DFT results

A neutral Cs monovacancy (9-fold site) in triclinic Cs$_{3}$SnPSe$_{7}$ in No. 2 (24 atoms per supercell) was studied in SCAN+rVV10, where its total spin moment per cell equals 1 Bohr magnetons and its max. atomic spin moment m$_{s}$ equals 0.306 Bohr magnetons.
Within r2SCAN+rVV10, Ba-site La (10-fold site) in monoclinic Ba$_{2}$V$_{3}$O$_{9}$ in No. 4 (sublattice concentration 1/4) (remark: doubtful: the k-mesh, or the interpolation on it, may be too coarse) is found to have a calculated highest occupied to lowest unoccupied eigenvalue gap of 0.000 eV.
Within PET-OMAD-S (machine-learned potential), monoclinic Pb$_{2}$SnTeSe$_{2}$ in No. 8 is found to have a V/N of 29 Å³ per atom.
A neutral Sc vacancy (site 2 of 2) in La3ScO6 in R-3 (40-atom cell, from the pure elements) was studied in r2SCAN+D3(BJ)-ATM, where its energy of formation equals 14.8 eV.
Within r2SCAN, a (100) surface slab of Ru$_{2}$Co$_{3}$ (approximately 11 Å thick, {211} in cubic notation) is found to have a D(E) averaged from about 0.2 eV below to about 0.2 eV above E$_{F}$ of 1.052 states/eV per atom, a spin polarization near the Fermi level of -5.70 % and a max. atomic spin moment m$_{s}$ of 1.965 Bohr magnetons.
Within r2SCAN, the (110) surface of Rh3Ni7 in C2/m (13.8 Å film) is found to have a net magnetization of 0.9 μB per atom.
tetragonal Y$_{3}$Ag$_{2}$In (110) in No. 123 (film thickness 5.1 Å) was studied in PBEsol, where its γ$_{surf}$ equals 1.1 J m⁻².
Measurements on LiTa3O8 (P21/c) find a = 7.41, b = 5.1, c = 15.12 Å (rotation and Weissenberg X-ray photographs, on the paper's own axes). L-LiTa$_{3}$O$_{8}$ was studied in r2SCAN, where its crystal density equals 8.200 g cm⁻³, its mean nearest-neighbour distance equals 1.912 angstrom, its lattice constant a equals 7.463 angstrom, its b-axis lattice constant equals 5.045 angstrom, its unit-cell parameter c equals 15.27 angstrom and its conventional unit cell angle β equals 107.3 deg.